First-principles data

Crystal & Space group & Theory & Result & observed \\
\hline
TiRhCuAl & F-43m & r2SCAN meta-GGA & C11 220 GPa; C12 158 GPa; C44 94.7 GPa & - \\
Ba7Pt(BO3)6 & R-3 & r2SCAN meta-GGA & C11 102 GPa; C12 39.4 GPa; C13 62.6 GPa; C33 140 GPa; C44 33.7 GPa; C14 -0.1 GPa & - \\
FeCoAs$_{4}$ & P2/m, No. 10 & r2SCAN meta-GGA & C44 79.2 GPa; C55 149 GPa; C66 137 GPa; C15 2.9 GPa; C25 3.8 GPa; C35 2.2 GPa & - \\
NpFe$_{2}$Si$_{2}$ & I4/mmm, No. 139 & r2SCAN meta-GGA & C11 182 GPa; C12 75.5 GPa; C13 73.6 GPa; C33 160 GPa; C44 73.0 GPa; C66 89.1 GPa & - \\
Ti$_{6}$SiN$_{4}$ & Cmcm, No. 63 & r2SCAN meta-GGA & C44 132 GPa; C55 161 GPa; C66 180 GPa & - \\
C8H6AgN3 & P21/c & r2SCAN+rVV10 & C46 -2.8 GPa & - \\
InF$_{4}$ & C2/m, No. 12 & r2SCAN+rVV10 & C46 2.7 GPa & - \\
Sr$_{6}$Ag$_{2}$Al & Fmmm, No. 69 & r2SCAN meta-GGA & C11 38.2 GPa; C12 11.2 GPa; C13 14.5 GPa; C22 33.6 GPa; C23 11.1 GPa; C33 39.4 GPa & - \\
BaCa$_{2}$S$_{3}$ & P$\bar{3}$m1, No. 164 & r2SCAN+rVV10 & C11 97.1 GPa; C12 30.2 GPa; C13 37.9 GPa; C33 99.4 GPa; C44 44.9 GPa; C14 11.0 GPa & - \\
zhangpeishanite (barium fluoride chloride) & - & r2SCAN meta-GGA & C11 77.0 GPa; C12 26.0 GPa; C13 37.4 GPa; C33 65.2 GPa; C44 21.1 GPa; C66 24.4 GPa & C11 71.9 GPa (sound velocities), C12 28.2 GPa (sound velocities), C13 31.9 GPa (sound velocities), C33 65.6 GPa (sound velocities), C44 20.4 GPa (sound velocities), C66 23.8 GPa (sound velocities) \\
Sm$_{2}$Co(SO$_{4}$)$_{2}$(TeO$_{3}$)$_{2}$ & P$\bar{1}$, No. 2 & r2SCAN+U & C24 -0.6 GPa; C25 -10.0 GPa; C26 -2.2 GPa; C34 9.8 GPa; C35 -4.6 GPa; C36 11.5 GPa & - \\
SrCa2BiP & P4/mmm & r2SCAN+rVV10 & C11 103 GPa; C12 10.0 GPa; C13 5.7 GPa; C33 98.6 GPa; C44 18.6 GPa; C66 23.3 GPa & - \\
PS$_{3}$F & Pc, No. 7 & r2SCAN+rVV10 & C44 3.7 GPa; C55 5.8 GPa; C66 2.1 GPa; C15 -5.6 GPa; C25 -2.8 GPa; C35 3.3 GPa & - \\
breyite (monocalcium silicate) & P$\bar{1}$, No. 2 & r2SCAN meta-GGA & C11 145 GPa; C12 47.7 GPa; C13 47.8 GPa; C22 165 GPa; C23 42.9 GPa; C33 184 GPa & - \\
Ti4WRu3 & P4/mmm & r2SCAN meta-GGA & C11 389 GPa; C12 152 GPa; C13 134 GPa; C33 383 GPa; C44 90.6 GPa; C66 87.9 GPa & - \\
Ag8In3 & C2/m & r2SCAN meta-GGA & C46 -0.2 GPa & - \\